rigid-ion Morse (force field) gives MgNi3O4 (space group R-3m) (-1.2% biaxial strain in the (11-20) plane) a strain energy of 3.190 meV/atom and an avg. in-plane stress (+ = tension) of -4.675 GPa.

WC gives orthorhombic TiNiSi a density of electronic states g(E) within roughly 0.4 eV on either side of the Fermi level of 0.530 states/eV per atom.

rigid-ion Morse (force field) predicts that ZrGeO4 (zirconium orthogermanate) (space group P2/c) has a minimum optical phonon frequency ω_min at the Γ point (imaginary modes negative) of 96.38 cm^-1.

GGA-PBEsol predicts that SrFe2ZrO6 (space group Imm2) (+1% biaxial strain in the (001) plane) has a net spin moment of 0.60 μB/atom.

GGA-PBEsol predicts that MgS (magnesium monosulfide) (space group P6_3mc) (at 3 GPa) has a minimum optical phonon frequency ω_min at the Γ point (imaginary modes negative) of 31.27 cm^-1, an average high-frequency dielectric constant of 4.133, a n_avg (long-wavelength limit, mean over directions) of 2.033 and a birefringence n∥ − n⊥ relative to the optic axis of 0.007. As measured, MgS (B1, Fm-3m) at ambient pressure has a refractive index of 2.271 (at 589 nm). As measured, MgS (rock-salt, Fm-3m) at ambient pressure has an electronic permittivity of 5.11.

r²SCAN gives CoPb3S4 (space group Cmmm) (remark: not the ground state; doubtful: it includes the strain energy of another functional's geometry) a formation energy from the elements of -0.46 eV per atom.

GGA-PBE gives YB6 (space group Pm-3m) a density of electronic states g(E) within roughly 0.2 eV on either side of the Fermi level of 0.120 states/eV per atom.

r²SCAN gives Ge11Si (space group P3m1) a direction-averaged hole mass mh (harmonic mean) of 0.067 m₀.

PET-OMAD-S (machine-learned potential) gives Ir2B3 (space group C2/m) (+0.75% uniaxial strain along [001]) an atomic volume of 9.9 Å³/atom.

rSCAN gives Si3C2Ge (space group P3m1) a density of electronic states g(E) within roughly 0.2 eV on either side of the Fermi level of 0.158 states/eV per atom.

PET-MAD-S 1.6+D3(BJ) (machine-learned potential) predicts that Si2CGe (space group I-42d) (+1% biaxial strain in the (001) plane) has a minimum optical phonon frequency ω_min at the Γ point (imaginary modes negative) of 164.0 cm^-1.

HSE06@PBE gives Na2MoO4 (disodium molybdate) (space group Fd-3m) (+2% biaxial strain in the (001) plane) a computed smallest direct gap of 6.317 eV. Experiment gives unstrained Na2MoO4 (Fd-3m) an optical gap of 4.57 eV (absorption edge from [F(R)hv]^2 plot, UV-Vis diffuse reflectance).

WC predicts that PtPdNi2Si4 (space group Pm) (+2% biaxial strain in the (010) plane) has a density of electronic states g(E) within roughly 0.2 eV on either side of the Fermi level of 0.335 states/eV per atom.

GFN1-xTB (tight binding) gives GeSi3 (space group R3m) (+3% biaxial strain in the (0001) plane) a computed smallest direct gap of 0.659 eV.

GGA-PBEsol predicts that Y3In2Al3N8 (space group Cm) (-1.6% biaxial strain in the (001) plane) has a strain energy of 7.532 meV/atom and an avg. in-plane stress (+ = tension) of -6.319 GPa.

GGA-PBEsol predicts that rock-salt TiC (space group Fm-3m) has an atomic volume of 9.9 Å³/atom. In experiments on it, the volume is 10.13 Å³/atom (diffraction).